DFT results

Compound, Symmetry, experiment, Functional, Calculated Eg [eV]
MgSiN₂, "Pmc2₁, no. 26", "MgSiN2 (wurtzite-type superstructure, orthorhombic, Pna21): band gap 5.6 eV (powder, X-ray absorption and emission spectroscopy)", HSE06, 4.73
ordered Ga₀.₅Al₁.₅O₃, "R3, no. 146", "Ga0.5Al1.5O3 (alloy, R-3c): band gap 7.88 eV (film, XPS energy-loss onset)", G0W0 with spin-orbit coupling, 8.12
Cs₄ZnTe₅, "C2/c, no. 15", -, r2SCAN+rVV10, 1.70
PbCdI₄, "I4₁/a, no. 88", -, HSE06, 3.12
Li2Cr2O7, P-1, -, HSE06, 3.83
Hf2SnO6, Pbcn, -, HSE06, 5.45
YAgF₄, "Pnma, no. 62", -, HSE06, 4.39
Mn₂O₂(SeO₃), "P1̄, no. 2", -, r2SCAN+U+rVV10, 1.73
RbY₂InSe₄, "R3̄m, no. 166", -, DD-r2SCANH with spin-orbit coupling, 2.21
LiAgGa₂O₄, "P6₃/mmc, no. 194", -, HSE06, 2.99
KNbTe₂, "P6₃/mmc, no. 194", -, r2SCANh, 1.13
Zn₂PI, "Pna2₁, no. 33", -, HSE06, 2.95